Simulation summary

Si₂ON₂ (disilicon dinitride oxide) in No. 36 by r2SCAN+rVV10 → volume 11.8 Å³ per atom; vs observed: volume 11.82 Å³/atom (diffraction)
Mg₂RuSi₂ in No. 71 by DFT (r2SCAN) → volume 16.3 Å³ per atom
LuMn₆Ge₆ in No. 191 by DFT (r2SCAN) → volume 14.3 Å³ per atom; vs observed: volume 14.62 Å³/atom (diffraction)
Ba₂Sn₃O₈ in No. 12 by r2SCAN0 → volume 15.9 Å³ per atom
Nd₅Mg in No. 155 by r2SCAN+rVV10 → volume 32.5 Å³ per atom
Sc₇Ru₂Te₂ in No. 44 by hybrid DFT (HSE06) → volume 21.9 Å³ per atom
CaCu₃Sn₄O₁₂ in No. 204 by r2SCAN+U → volume 11.3 Å³ per atom
Sn₅SbTe₄ in No. 139 by DFT (r2SCAN) → volume 31.5 Å³ per atom
Ta₇Mo₅ in No. 123 by DFT (r2SCAN) → volume 16.9 Å³ per atom
BiInTe in No. 62 by r2SCAN+rVV10 → volume 34.5 Å³ per atom
SrSiO₃ (strontium metasilicate) in No. 2 by DFT (r2SCAN) → volume 14.9 Å³ per atom; vs observed: SrSiO3 (C2/c): volume 14.87 Å³/atom (293 K, diffraction)
NbMo in No. 221 by DFT (r2SCAN) → volume 16.7 Å³ per atom
SmNbB₄ in No. 191 by DFT (r2SCAN) → volume 10.8 Å³ per atom
Sr₅Nb₄O₁₅ in No. 165 by r2SCAN+rVV10 → volume 13.2 Å³ per atom; vs observed: volume 13.30 Å³/atom (293 K, diffraction)
BeGeAs₂ in No. 122 by DFT (r2SCAN) → volume 19.8 Å³ per atom
BaMg₅As₄ in No. 164 by r2SCAN+rVV10 → volume 23.8 Å³ per atom
BaCa3La2Sb2O12 in P1 by r2SCANh → volume 14.1 Å³ per atom
NaBaSi in No. 63 by r2SCAN+rVV10 → volume 33.5 Å³ per atom
Rb₂HfO₃ in No. 63 by DFT (r2SCAN) → volume 19.3 Å³ per atom
CsPbLaF₆ in No. 44 by DFT (r2SCAN) → volume 18.9 Å³ per atom
La₃Te in No. 62 by DFT (r2SCAN) → volume 34.3 Å³ per atom
Mg₂CdZn₂Se₅ in No. 44 by HSEsol → volume 24.8 Å³ per atom
YInSe₂ in No. 166 by DFT (r2SCAN) → volume 28.6 Å³ per atom
Heusler CuAuZn2 in Fm-3m by DFT (r2SCAN) → volume 14.1 Å³ per atom; vs observed: volume 14.26 Å³/atom (diffraction)
CaCu2O4 in I41/a by r2SCAN+U → volume 10.9 Å³ per atom
TbNiSb₂ in No. 129 by DFT (r2SCAN) → volume 22.2 Å³ per atom
Sc₂Br₂Cl in No. 12 by DFT (r2SCAN) → volume 28.1 Å³ per atom
TlEr3Te2 in Immm by r2SCAN+rVV10 → volume 28.2 Å³ per atom
alpha-diniobium carbide in No. 62 by DFT (r2SCAN) → volume 14.1 Å³ per atom
ScInTe₃ in No. 160 by hybrid DFT (HSE06) → volume 34.1 Å³ per atom
AuSeO3 in P-1 by r2SCAN+rVV10 → volume 15.2 Å³ per atom
B-tantalum pentoxide, spin polarization neglected by DFT (r2SCAN) → volume 12.0 Å³ per atom; vs observed: Ta2O5 (Pmmm): volume 12.73 Å³/atom (diffraction)